Calculated properties

At the HSE06 level, Mg5ZnAs4 in #156 shows a calculated lowest direct bandgap of 1.51 eV. According to r2SCAN, Sr2Ru3O10 in C2/m has a max. atomic moment of 1.27 μB and a saturation magnetisation μ_0M_s of 0.00 T. According to the learned potential PET-MAD, at its own relaxed structure and not DFT's, CsTl2F7 in #139 has an equilibrium volume predicted by a machine-learned interatomic potential of 15.71 A^3/atom, an E_form (relaxed and evaluated with an ML potential) of -2.183 eV/atom and an energy above the convex hull after relaxation with a machine-learned potential alone of 100 meV/atom. According to r2SCAN, ScHf9Ir3Si in #194 has a net spin moment of 0.00 μ_B/atom. According to r2SCAN, ScMgTl in #65 has a V/N of 22.5 A^3/atom. According to PBE, La3Ga4Cl in #140 has a V/N of 24.2 A^3/atom. Measurements on it find a volume of 23.85 Å³/atom (293 K, diffraction). At the r2SCAN level, GdCrRuB6 in #44 shows a crystal density of 7.18 g/cm³, an E_coh of 6.15 eV/atom and a total density of states (TDOS) at E_F of 0.33 per eV per atom. At the r2SCAN fit to orders, mean field level, Tl2MnSe4 in #122 (transition: Néel) shows a mean-field Néel temperature T_N from energy mapping of 126 K. According to r2SCAN+rVV10, BaFe2Cu4As2 in P4/mmm has a formation energy from the elements of -0.24 eV/atom. According to r2SCAN, Ca2RhNbO6 in #11 has a formation energy from the elements of -2.66 eV/atom. At the r2SCAN level, YNi5Si3 in #63 shows a crystal density of 6.43 g/cm³, a formation energy ΔE_cp relative to the most competing phases of 26 meV/atom, an E_coh of 5.29 eV/atom and a total density of states (TDOS) at E_F of 0.44 per eV per atom. At the r2SCAN level, Ag2MnTe2 in #9 shows a net spin moment of 0.00 μ_B/atom. According to r2SCAN, YbRu2P2 in #139 has a bulk elastic modulus of 144 GPa. According to PBE, Pd3B in #62 has a formation energy from the elements of -0.26 eV/atom. According to r2SCAN+rVV10, LuAgCdTe3 in #160 has a net spin moment of 0.00 μ_B/atom. According to r2SCAN+rVV10, Rb3MoBr6 in #167 has a formation energy from the elements of -1.53 eV/atom. At the HSEsol level, Ag2SnTe2 in #164 shows a calculated energy gap of 0.65 eV. At the r2SCAN level, Mg4Mn3Ni6Sb7 in #146 shows a formation energy from the elements of -0.40 eV/atom. According to r2SCANh, Cd2AlPN4 in #111 has a calculated lowest direct bandgap of 2.52 eV, a crystal density of 5.92 g/cm³ and a formation energy ΔE_cp relative to the most competing phases of 165 meV/atom. According to r2SCAN+U, CuNi3O4 in #221 has a net spin moment of 0.00 μ_B/atom. According to PBE, K2SrP4O12 in #82 has a crystal density of 2.67 g/cm³, a formation energy ΔE_cp relative to the most competing phases of -9 meV/atom and an E_coh of 5.27 eV/atom. Measurements on it find a density of 2.838 g/cm³ (tetragonal, X-ray diffraction). At the r2SCAN level, NaSrCo2F7 in #74 shows a max. atomic moment of 2.60 μB and a saturation magnetisation μ_0M_s of 0.00 T. At the r2SCAN+U level, Fe7O12 in R-3 shows a crystal density of 5.08 g/cm³, a formation energy ΔE_cp relative to the most competing phases of 126 meV/atom and a total density of states (TDOS) at E_F of 0.23 per eV per atom. According to r2SCAN+U, 3R-AgNiO2 (remark: the magnetic order is undecided) has a max. atomic moment of 1.26 μB, a saturation magnetisation μ_0M_s of 0.25 T, an absolute spin polarisation at the Fermi level of 100 % and an energy advantage of parallel spin alignment over the best alternative arrangement of 4 meV per magnetic atom. Measurements on AgNiO2 (2H delafossite, charge-ordered tripled cell, P6322) find an ordered moment of 1.552 μB (for Ni, 4 K, neutron powder diffraction).